DFT results

DFT-LDA run on Sb2AlP3 (I-4m2) finished: volume = 24.4 Å^3/atom
DFT (PBEsol) run on Li5Zn2 (R-3m), on the lattice of Li5Sn2 finished: electronic DOS in a window of about ±0.2 eV centered on the Fermi energy = 0.465 states/eV per atom
r2SCAN meta-GGA run on nickeline (NiAs), +2% biaxial strain in the (0001) plane, other dimensions held finished: phonon resistivity ρph perpendicular to c at T = 300 K = 16.75 μΩ-cm, e-ph resistivity at 300 K (I ∥ c) = 18.14 μΩ-cm, λe-ph = 0.543, electronic mean free path at T = 300 K = 5.467 nm; vs expt.: unstrained NiAs (P63/mmc): resistivity = 34 μΩ cm (powder, 300 K, four-lead)
HSEsol run on zircon-type ScPO4 finished: calculated band-gap energy = 6.74 eV; vs expt.: optical gap = 7.5 eV (powder, exciton peak in VUV luminescence excitation spectrum)
DFT (PBEsol) run on PbS (P63/mmc) finished: volume = 26.0 Å^3/atom; vs expt.: PbS (Fm-3m): volume = 26.15 Å³/atom (diffraction)
r²SCAN+rVV10 run on 2H-SiC (P63mc), +0.5% biaxial strain in the (10-10) plane finished: volume = 10.4 Å^3/atom; vs expt.: unstrained SiC (P63mc): volume = 10.34 Å³/atom (diffraction)
DFT (PBEsol) run on B20 PtAl (P213), at 1.5 GPa finished: lattice parameter along the a axis = 4.856 Å, crystallographic density Dx = 12.88 g/cc, average nearest-neighbour interatomic distance = 2.591 Å, minimum distance from Al to its nearest neighbors = 2.591 Å, longest Al bond length in the first coordination shell = 2.606 Å, dilatation ΔV/V = -0.727 %; vs expt.: PtAl (FeSi type, P213) at ambient pressure: a = 4.863 Å (powder XRD with LaB6 standard); PtAl (P213) at ambient pressure: density = 12.8 g/cm³ (X-ray)
DFT (PBEsol) run on HfPdSi (F-43m) finished: crystallographic density Dx = 9.631 g/cc, average nearest-neighbour interatomic distance = 2.598 Å, lattice parameter along the a axis = 5.999 Å, avg. NN distance at the Si site (4 neighbors) = 2.598 Å
DFT (PBEsol) run on GaCa (Cmcm) finished: volume = 24.8 Å^3/atom
rSCAN run on AlB2-type TaB2 (P6/mmm) finished: electronic DOS in a window of about ±0.2 eV centered on the Fermi energy = 0.322 states/eV per atom, ⟨vF⟩ = 9.059 10⁵ m/s
DFT (PBE) run on MoSiAs (P4/nmm) finished: electronic DOS in a window of about ±0.2 eV centered on the Fermi energy = 0.602 states/eV per atom, arithmetic mean of the Voigt and Reuss shear moduli = 83.58 GPa, polycrystalline Young's modulus (Hill) = 213.6 GPa, elastic tensor component C11 = 233.6 GPa, elastic tensor component C12 = 137.0 GPa, elastic tensor component C13 = 107.1 GPa
PBE0@PBE run on hexagonal GaN, at 8 GPa finished: calculated minimum direct energy gap = 4.187 eV; vs expt.: GaN (wurtzite, P63mc) at ambient pressure: band gap = 3.4 eV (at Γ)
PET-OMat-S (machine-learned potential) run on AlB2-type ZrB2 finished: volume = 10.3 Å^3/atom; vs expt.: volume = 10.18 Å³/atom (diffraction)
DFT (PBEsol) run on V2AlC MAX phase (P63/mmc), at 9 GPa finished: lattice parameter along the a axis = 2.836 Å, unit-cell edge length c = 12.84 Å, crystallographic density Dx = 5.232 g/cc, average nearest-neighbour interatomic distance = 2.149 Å, minimum distance from V to its nearest neighbors = 1.979 Å, longest V bond length in the first coordination shell = 1.979 Å; vs expt.: V2AlC (211 MAX phase, P63/mmc) at ambient pressure: a = 2.914, c = 13.19 Å; V2AlC (P63/mmc) at ambient pressure: density = 4.87 g/cm³ (theoretical density from lattice parameters)
DFT-LDA run on C (R-3m) finished: volume = 8.8 Å^3/atom; vs expt.: C (Fd-3m): volume = 5.67 Å³/atom (313 K, diffraction)
DFT (PBEsol) run on Al3Pt2 (P-3m1), at 5 GPa finished: electronic DOS in a window of about ±0.2 eV centered on the Fermi energy = 0.173 states/eV per atom, direction-averaged ωp = 5.512 eV, unscreened plasma energy in the basal plane = 6.012 eV, Drude plasma energy ħω_p along the c axis = 4.342 eV, bulk resistivity × MFP, directional mean = 16.78 10⁻¹⁶ Ω m², ρλ figure of merit for basal-plane transport = 14.09 10⁻¹⁶ Ω m²
GW (G0W0 from PBEsol) run on alpha-quartz SiO2, +2.4% biaxial strain in the (0001) plane finished: calculated minimum direct energy gap = 9.120 eV; vs expt.: unstrained SiO2 (P42/mnm): optical gap = 8.75 eV (single crystal, 290 K, optical absorption threshold)
rSCAN run on half-Heusler ScNiSb (F-43m), +1% biaxial strain in the (111) plane finished: energy relative to the unstrained structure = 2.583 meV/atom, average in-plane stress (tensile positive) = 2.231 GPa
DFT (PBEsol) run on ordered Sc0.5Al0.5N (R3m) finished: volume = 12.3 Å^3/atom
r²SCAN+D3(BJ) run on SrGe2 (P-3m1) finished: E_form = -0.59 eV atom⁻¹
r2SCAN meta-GGA run on kotulskite (PdTe) (P63/mmc) finished: ρλ along the c-axis = 7.279 10⁻¹⁶ Ω m²
DFT-LDA run on InAl2PAs2 (I-4m2) finished: E_form = -0.42 eV atom⁻¹
DFT (PBEsol) run on antifluorite Na2Se (remark: doubtful) finished: directional harmonic mean hole mass ⟨1/mh*⟩⁻¹ = 0.728 mₑ
DFT (PBEsol) run on SiOs (Pm-3m) finished: crystallographic density Dx = 14.35 g/cc, average nearest-neighbour interatomic distance = 2.541 Å, lattice parameter along the a axis = 2.934 Å, avg. NN distance at the Si site (8 neighbors) = 2.541 Å; vs expt.: density = 13.98 g/cm³ (CsCl type), a = 2.963 Å (CsCl type)